DFT results

Crystal & Space group & Case & lab value & Theory & Remark & Result \\
\hline
GeBiSbTe4 & - & freestanding sheet, uniaxially strained in-plane by +2%, normal to a shortest lattice vector & - & LDA & doubtful & electron affinity 5.36 eV \\
cinnabar-type HgTe & - & pressurized to 2 GPa & HgTe (F-43m) at ambient pressure: band gap = 0 eV (a semimetal, at an unstated temperature) & GW (G₀W₀@PBE) & - & theoretical smallest direct gap 1.023 eV \\
Mg-Ag-Zn compound Mg2Ag3Zn & R-3m & - & - & PBE & without LO-TO splitting & top optical phonon 288 cm-1 \\
orthorhombic Bi2Se3 & - & - & volume = 28.11 Å³/atom (diffraction) & PBE & - & volume 30.5 Å³/atom \\
SrLi3AuSb2 (strontium lithium gold antimonide) & R3m & - & - & LDA & - & volume 20.9 Å³/atom \\
Ti3VSi8 (titanium vanadium silicide) & Cm & - & - & PET-OMat-S (machine-learned potential) & - & lowest optical phonon at the zone centre (negative if imaginary) 148.3 cm⁻¹ \\
HfZrO4 & P-4m2 & - & - & RPBE & - & theoretical band gap 4.26 eV \\
ordered Al0.5In1.5O3 & R3 & biaxial ε_∥ = +1.6%, (0001) plane & - & rev-vdW-DF2 & - & volume 12.0 Å³/atom \\
Na4Br3Cl & Pm-3m & - & - & HSEsol & - & theoretical smallest direct gap 5.359 eV \\
YRh2Si2 & I4/mmm & at 6 GPa & - & WC & - & density of states within about 0.2 eV of the Fermi level 0.421 states/eV per atom \\
ordered Cd0.5Zn0.5S0.5Se0.5 & P3m1 & - & - & LDA & - & volume 22.8 Å³/atom \\
ordered Zr0.5Ti0.5O2 & Cmmm & biaxial ε_∥ = -0.8%, (100) plane & - & LDA & - & energy relative to the unstrained cell 2.598 meV/atom; mean in-plane stress, positive in tension -4.710 GPa \\
HfSnO2S2 & Cmmm & pressurized to 16 GPa & - & PBEsol & - & density of states within about 0.2 eV of the Fermi level 0.137 states/eV per atom \\
Au-Hg-Pb compound AuHgPb8 & C222 & biaxial ε_∥ = -1.5%, (010) plane & - & PBE & doubtful & density of states at the Fermi level 0.387 states/eV per atom; energy relative to the unstrained cell 1.793 meV/atom \\
Ni-In compound Ni2In3 & P-3m1 & biaxial ε_∥ = +2%, (0001) plane & - & PBEsol & - & density of states within about 0.2 eV of the Fermi level 0.363 states/eV per atom; mean in-plane stress, positive in tension 3.819 GPa \\
GaAlNP & P3m1 & - & - & PBEsol & - & lowest optical phonon at the zone centre (negative if imaginary) 69.71 cm⁻¹ \\
Fe-Co-In-Pb compound Fe2Co4InPb & R-3m & - & - & SevenNet-0 (machine-learned potential) & - & lowest optical phonon at the zone centre (negative if imaginary) 48.14 cm⁻¹ \\
ordered PbS0.5Te0.5 & P4/nmm & pressurized to 1.5 GPa & - & r2SCAN & - & volume 30.1 Å³/atom \\
SnSi2Ge3 & Imm2 & -2% [010] uniaxial strain & - & PBEsol & doubtful: the gap is so narrow that the bands may be inverted & hole mass (harmonic mean over directions) 0.093 m_e \\
BaS (barium sulfide) & P6_3/mmc & NiAs-type starting geometry & BaS (NaCl type (B1), Fm-3m): formation enthalpy = -440 kJ/mol (298 K) & vdW-DF-cx & - & energy of formation -2.31 eV/atom \\
Zr-Ir-Au-Sn compound Zr2IrAuSn2 & R3m & - & - & HSE06@PBE & doubtful: the k-points may have missed a band edge, or a crossing of bands & theoretical band gap 1.47 eV \\
VO2 (vanadium oxide) & - & freestanding sheet & - & PBE & - & mean distance to the nearest neighbour 1.950 Å; height between the outermost atoms 2.271 Å; lattice constant a 2.746 Å; mean distance from the V site to its 6 nearest neighbours 1.950 Å \\
Ag2TaSbO6 & R-3 & - & - & SevenNet-l3i5 (machine-learned potential) & - & energy of formation -1.45 eV/atom \\
Ti2HfMoC4 (titanium hafnium molybdenum carbide) & C2/m & - & - & PET-OMAD-S (machine-learned potential) & - & bulk modulus 249 GPa \\